Br2 K1 Tl1 in P3̄m1, No. 164
functional: DFT (PBEsol)
calculated smallest direct gap: 3.060 eV

Pb6C5Ge in P3m1, at 4.5 GPa
functional: DFT (PBEsol)
volume: 19 Å³/atom

Br1 In1 in Cmcm, No. 63
functional: DFT (PBE)
volume: 34 Å³/atom
expt.: volume = 32.67 Å³/atom (diffraction)

C3 Si2 Ti1 in I4̄m2, No. 119
functional: DFT (PBE)
bulk modulus: 191 GPa

Ga4 P3 in R3̄m, No. 166
functional: r2SCAN+rVV10
remark: doubtful
density of states within about 0.2 eV of the Fermi level: 0.265 states/eV per atom

HgZnS2 in P3m1
functional: PET-OMAD-S (machine-learned potential)
elastic constant C44: 20.42 GPa
Poisson's ratio (Hill average): 0.347
longitudinal speed of sound in a polycrystal: 3.902 km/s
transverse speed of sound in a polycrystal: 1.889 km/s
elastic Debye temperature: 225.3 K

Hf1 Pt1 Se6 V1 in P3m1, No. 156, (112̄0) plane strained biaxially by +2%, remaining dimensions unchanged
functional: PBE+D3(BJ)
mean distance to the nearest neighbour: 2.571 Å
shortest distance from V to its first shell of neighbours: 2.538 Å
longest distance from V to its first shell of neighbours: 2.575 Å

ordered W₀.₅Mo₀.₅S₀.₅Se₁.₅ in Cm, No. 8
functional: r2SCAN+rVV10
remark: doubtful: it includes the strain energy of another functional's geometry
energy of formation: -0.8 eV/atom

Cd1 S6 Zn5 in P3m1, No. 156, biaxial ε∥ = +1.5%, (0001) plane
functional: DFT (PBEsol)
lattice constant a: 3.885 Å
lattice constant c: 18.80 Å
density: 4.270 g/cm³
mean distance to the nearest neighbour: 2.341 Å
shortest distance from Zn to its first shell of neighbours: 2.318 Å
longest distance from Zn to its first shell of neighbours: 2.358 Å

NbPO5 in P4/nmm
functional: RPBE
remark: without LO-TO splitting
top optical phonon: 1118 cm-1

Cu1 Se1 Te1 V1 in Pmm2, No. 25
functional: TPSS
net moment: 0.5 μB/atom

In1 Li4 O6 V1 in Cm, No. 8
functional: DFT (PBE)
volume: 12 Å³/atom

YFe2B2 in I4/mmm
functional: PET-OMat-S (machine-learned potential)
volume: 12 Å³/atom

ordered Hf₀.₅Ti₀.₅NbCN in P3m1, No. 156, +2% [112̄0] uniaxial strain
functional: r2SCAN meta-GGA
volume: 11 Å³/atom

GeSi2 in P3m1
functional: LAK
volume: 21 Å³/atom

O2 Si1 in C2/c, No. 15
functional: DFT-LDA
calculated smallest direct gap: 7.318 eV
expt.: O2 Si1 (P42/mnm): optical gap = 8.75 eV (single crystal, 290 K, optical absorption threshold)

Ga1 In10 Sn1 in C2, No. 5, biaxial ε∥ = +2.4%, (001) plane
functional: r2SCAN meta-GGA
density of states within about 0.4 eV of the Fermi level: 0.479 states/eV per atom

alpha-WB in I4₁/amd, No. 141, -3% [001] uniaxial strain
functional: r2SCAN meta-GGA
mean transverse strain: 0.884 %

Ag2 Mg1 in Immm, No. 71, -1.5% [001] uniaxial strain
functional: r2SCAN meta-GGA
density of states within about 0.2 eV of the Fermi level: 0.283 states/eV per atom
mean Fermi velocity: 13.03 10⁵ m/s
energy relative to the unstrained cell: 0.563 meV/atom
uniaxial stress, positive in tension: -0.820 GPa

Mo1 Se4 Ta1 in P6̄m2, No. 187
functional: PET-MAD-S 1.6 (machine-learned potential)
remark: doubtful: it includes the strain energy of another functional's geometry
energy of formation: -0.8 eV/atom

CoPd2NiGe4 in Pm, +2% biaxial strain in the (001) plane, other dimensions held
functional: AM05
density of states within about 0.2 eV of the Fermi level: 0.351 states/eV per atom

Al2 Ba1 O6 Zr1 in R32, No. 155
functional: B3LYP
calculated smallest direct gap: 4.938 eV

Ca1 F4 Pb1 in R3̄m, No. 166, (0001) plane strained biaxially by +2%, remaining dimensions unchanged
functional: r2SCAN+rVV10
calculated smallest direct gap: 5.363 eV

Hf1 Pt1 Se4 in P2/m, No. 10
functional: PBE+D3(BJ)
density: 8.522 g/cm³
mean distance to the nearest neighbour: 2.574 Å
lattice constant a: 5.893 Å
lattice constant b: 3.739 Å
lattice constant c: 6.101 Å
β of the conventional cell: 92.21 °

Ge3Si13 in Pm
functional: DFT (PBE)
calculated band gap: 0.6 eV

ordered Sn₀.₅Ge₀.₅Te₂, ultrathin sheet
functional: DFT (PBE)
work function: 5.1 eV

Bi1 O4 Re1 in Cmcm, No. 63
functional: DFT-LDA
lattice constant c: 5.468 Å
density: 9.731 g/cm³
expt.: a = 3.839, b = 14.914, c = 5.534 Å (diffraction, on the paper's own axes)

Hg1 Se1 in P3₁21, No. 152, at the lattice parameters of HgS
functional: DFT (PBE)
calculated band gap: 0.0 eV
expt.: unstrained Hg1 Se1 (F-43m): band gap = 0.0 eV (zero-gap material)

Cd4 Se4 Sn1 Te1 in R3m, No. 160
functional: PET-OMat-S (machine-learned potential)
energy of formation: -0.4 eV/atom

Al2 Ga1 N1 P2 in Imm2, No. 44
functional: DFT (PBEsol)
energy of formation: -0.5 eV/atom

Au1 Cs2 Cu1 O2 in C2/m, No. 12
functional: MACE-MPA-0 (machine-learned potential)
shear modulus (Hill average): 5.73 GPa
Young's modulus (Hill average): 15.59 GPa
Poisson's ratio (Hill average): 0.359
longitudinal speed of sound in a polycrystal: 2.217 km/s
transverse speed of sound in a polycrystal: 1.039 km/s
elastic Debye temperature: 113.2 K

ordered Mg₀.₅Cd₀.₂₅Hg₀.₂₅Te in Cm, No. 8, biaxial ε∥ = -1%, (010) plane
functional: GLLB-SC
calculated band gap: 1.8 eV